Calculated properties

Q: What does r2SCAN+rVV10 shifted to the HSE06 gap give for monoclinic NaTl$_3$Pu$_2$Se$_6$ (C2/m)?
A: The refractive index at 589 nm for light polarized at 36° to b is 2.46, the index of refraction at 589 nm for light polarized 42° from the c-axis is 2.79 and the n(589 nm) at 39° from the a axis is 3.00.

Q: What does r²SCAN give for monoclinic LiEu$_2$IrO$_6$ (P2$_1$/c)?
A: The 450 nm reflectance is 20 %, the 550 nm reflectance is 24 %, the 633 nm reflectance is 18 % and the 650 nm reflectance is 17 %.

Q: What does r²SCAN give for cubic Y$_{12}$Ni$_6$Bi (Im$\bar{3}$)?
A: The unscreened plasma frequency is 1.61 eV, the r.m.s. Fermi speed is 1.74 ×10⁵ m/s, the figure of merit ρ$_{0λ}$ is 37.9 ×10⁻¹⁶ Ω m² and the transport spin polarization P$_t$ is 21 %.

Task: estimate the r2SCAN+rVV10 result for monoclinic C$_{10}$H$_{12}$MnN$_2$O$_6$ (C2/c).
Answer: ΔE$_f$ -0.57 eV per atom

Task: estimate the r²SCAN result for monoclinic TlCu(SeO$_4$)(OH) (P2$_1$/m).
Answer: B/G 2.17, P-wave velocity V$_P$ 2.99 km/s, shear wave velocity 1.60 km/s, Debye sound velocity v$_D$ 1.79 km/s, Debye temperature T$_D$ 222 K and minimum lattice contribution to the thermal conductivity 0.60 W/(m K)

Task: estimate the r²SCAN result for Sc3MnRh4 (P4/mmm).
Answer: ε$_1$ at 633 nm -5.2 and ε$_2$ at 633 nm 13

Q: What does r²SCAN give for orthorhombic ordered Sr$_{0.25}$Ca$_{0.75}$ (Pmm2)?
A: The ρλ product along the least favorable axis is 85.7 ×10⁻¹⁶ Ω m² and the transport spin polarization P$_t$ is -52 %.

Q: What does r2SCAN shifted to the HSE06 gap give for orthorhombic Li$_2$PtS$_2$ (Immm)?
A: The RI at 589 nm (along a) is 3.08, the real part of the refractive index for E ∥ b at 589 nm is 2.30 and the refractive index n in the crystallographic c direction at λ = 589 nm is 2.99.

Q: What does r²SCAN give for orthorhombic Pb$_2$CoPaS$_5$ (Cmc2$_1$)?
A: The volume per atom is 23.8 A^3/atom.

Q: What does r²SCAN give for BaZn(BO3)F (P-6)?
A: The electron density-of-states effective mass is 0.50 mₑ, the conduction band effective density of states N$_c$ at 300 K is 9e+18 cm⁻³, the energy offset of the second conduction band from the first is 2.36 eV, the hole effective mass is 2.6 mₑ, the effective hole mass for density of states calculations is 4.5 mₑ and the effective valence band density of states (300 K) is 2.4e+20 cm⁻³.

Q: What does r2SCAN+rVV10 give for PuCl2 (P-3m1)?
A: The magnetic moment at the Pu site is 5.12 μ_B.

Task: estimate the r2SCAN+rVV10 result for monoclinic CoTh$_2$I$_2$ (C2/m).
Answer: volume per atom 31.9 A^3/atom

Task: estimate the r²SCAN result for Ba5Pd2AlO11 (Pnma).
Answer: orbital-resolved DOS at E$_F$ for Ba 5d (eV⁻¹ per Ba atom) 0.052, orbital-resolved DOS at E$_F$ for Pd 4d (eV⁻¹ per Pd atom) 0.89, orbital-resolved DOS at E$_F$ for Al 3p (eV⁻¹ per Al atom) 0.003 and orbital-resolved DOS at E$_F$ for O 2p (eV⁻¹ per O atom) 0.43

Task: estimate the r²SCAN result for orthorhombic In$_2$O$_3$ (Pnma).
Answer: electron density-of-states effective mass 0.15 mₑ, conduction band effective density of states N$_c$ at 300 K 1.4e+18 cm⁻³, energy offset of the second conduction band from the first 1.81 eV, hole effective mass 2.7 mₑ, effective hole mass for density of states calculations 5.0 mₑ and effective valence band density of states (300 K) 2.8e+20 cm⁻³

Task: estimate the r2SCAN+rVV10 result for B2 InTe (remark: metallic, and in good metals electrons carry most of the heat).
Answer: B/G 8.31, P-wave velocity V$_P$ 2.74 km/s, shear wave velocity 0.88 km/s, Debye sound velocity v$_D$ 1.00 km/s, Debye temperature T$_D$ 98 K and minimum lattice contribution to the thermal conductivity 0.27 W/(m K)
As measured, InTe (I4/mcm) has a Debye temperature of 169 K (single crystal, calorimetric, T^3 term of the specific heat).

Q: What does r2SCAN+U give for monoclinic V$_2$P$_2$O$_7$ (C2/m)?
A: The ΔE$_f$ is -2.46 eV per atom.

Q: What does r2SCAN+rVV10 give for monoclinic Cs$_2$Pd$_2$ThTe$_4$ (C2/m)?
A: The ΔE$_f$ is -1.05 eV per atom.

Task: estimate the r2SCAN+U result for orthorhombic Li$_2$TlCrF$_8$ (Cmmm).
Answer: volume per atom 11.7 A^3/atom

Task: estimate the r²SCAN result for orthorhombic SrNi$_4$C$_2$ (Cmmm).
Answer: CIE L* 73, a* value 0.00, CIE 1976 b* coordinate -4 and CIE 1976 a,b chroma 4

Task: estimate the r²SCAN result for tetragonal Y$_8$Ge$_5$Te (I$\bar{4}$).
Answer: total magnetic moment per atom 0.14 μB per atom

Task: estimate the r2SCAN+U result for triclinic Ca$_2$LaMoO$_6$ (P$\bar{1}$).
Answer: ΔE$_f$ -2.98 eV per atom

Task: estimate the r2SCAN+U result for rhombohedral CsUBr$_6$ (R$\bar{3}$m).
Answer: volume per atom 42.8 A^3/atom

Task: estimate the HSE06 result for orthorhombic CsAgF$_2$ (Cmcm).
Answer: theoretical band gap E$_g$ 3.21 eV

Task: estimate the r²SCAN result for orthorhombic CuAl (Pnma).
Answer: electric field gradient V$_{zz}$ at Cu 2.02 ×10²¹ V/m², quadrupole asymmetry parameter for copper 0.66, magnitude of the Cu quadrupole coupling constant 10.7 MHz, highest pure quadrupole resonance frequency of copper 5.73 MHz, electric field gradient V$_{zz}$ at Al 1.44 ×10²¹ V/m² and quadrupole asymmetry parameter for aluminum 0.28

Task: estimate the r2SCAN+rVV10 result for orthorhombic BaCuAmSe$_3$ (Cmcm).
Answer: ΔE$_f$ -1.68 eV per atom

Q: What does r²SCAN give for monoclinic La$_3$NiSn$_3$ (C2/m)?
A: The volume per atom is 28.2 A^3/atom.

Task: estimate the r2SCAN+rVV10 shifted to the HSE06 gap result for Br1 I3 U1 (Cmcm).
Answer: RI at 589 nm (along a) 2.16, real part of the refractive index for E ∥ b at 589 nm 2.21 and refractive index n in the crystallographic c direction at λ = 589 nm 2.02

Task: estimate the r²SCAN result for orthorhombic Ca$_8$AgAl$_2$ (Immm).
Answer: K$_0$ 26 GPa

Task: estimate the r2SCAN+U result for trigonal Rb$_3$BaMn$_2$F$_9$ (P$\bar{3}$m1).
Answer: m$_e$* in the ab plane 0.56 mₑ and conduction-band effective mass along c 0.59 mₑ

Task: estimate the r²SCAN result for Sr2CuSbS5 (Cmc21).
Answer: elastic constant C$_{44}$ 20.7 GPa, elastic constant C$_{55}$ 28.9 GPa and elastic constant C$_{66}$ 29.0 GPa

Task: estimate the r2SCAN+rVV10 result for orthorhombic CsTbZnSe$_3$ (Cmcm).
Answer: minimum zinc–selenium bond distance d$_{min}$ 2.43 Å, minimum terbium–selenium bond distance d$_{min}$ 2.86 Å and minimum cesium–selenium bond distance d$_{min}$ 3.60 Å

Q: What does r²SCAN give for orthorhombic ordered Cd$_{0.5}$Zn$_{0.5}$O (Cmc2$_1$)?
A: The band gap pressure coefficient is 9.9 meV/GPa, the theoretical band gap volume deformation potential is -1.31 eV, the theoretical logarithmic volume derivative of the minimum direct bandgap is -1.51 eV and the modulus of hydrostatic compression is 133 GPa.